Computed values

orthorhombic Ni4B3; PBE+D3; formation energy from the elements -0.32 eV/atom [experiment: formation enthalpy = -179.1 kJ/mol, or -0.2652 eV/atom (orthorhombic, 298 K)]
wurtzite ZnS (P6_3mc); rVV10; single-crystal elastic constant C33 137 GPa; single-crystal elastic constant C44 26.4 GPa; single-crystal elastic constant C66 30.9 GPa [experiment: C33 = 138 GPa (single crystal, ultrasonic), C44 = 28.6 GPa, C66 = 32.4 GPa]
LiBaB9O15 (R-3c), structure from r2SCAN relaxation; B3LYP; computed smallest direct gap 7.68 eV
perovskite KZnF3 (Pm-3m); revPBE; static relative permittivity 11.6 [experiment: static permittivity = 8.85]
AlB2-type TiB2; r2SCAN+rVV10; formation energy from the elements -1.13 eV/atom [experiment: formation enthalpy = -77.4 kcal/mol (298 K, oxygen bomb calorimetry)]
Ca2CuO3 (Immm); PBE0 (remark: in its own antiferromagnetic order); net spin moment 0.00 μB per atom
gamma-CuBr (F-43m); BLYP; single-crystal elastic constant C33 43.9 GPa; single-crystal elastic constant C44 18.4 GPa; single-crystal elastic constant C66 18.4 GPa [experiment: C44 = 14.7 GPa]
geikielite (MgTiO3) (R-3); MS2; mean atomic volume 10.2 Å^3/atom [experiment: volume = 10.25 Å³/atom (diffraction)]
chalcopyrite ZnSnP2 (I-42d); r2SCAN+D4; computed smallest direct gap 1.31 eV [experiment: band gap = 1.45 eV (298 K)]
B2 ScIr (Pm-3m); PBE+D3; formation energy from the elements -1.06 eV/atom [experiment: formation enthalpy = -179.4 kJ/mol, or -0.9297 eV/atom (powder, direct synthesis calorimetry)]
K4Ge(P2S6)2 (C2/c); hybrid DFT (HSE06); formation energy from the elements -0.74 eV/atom
HgF2 (Fm-3m); hybrid DFT (HSE06); formation energy from the elements -1.49 eV/atom [experiment: formation enthalpy = -105 kcal/mol (298 K)]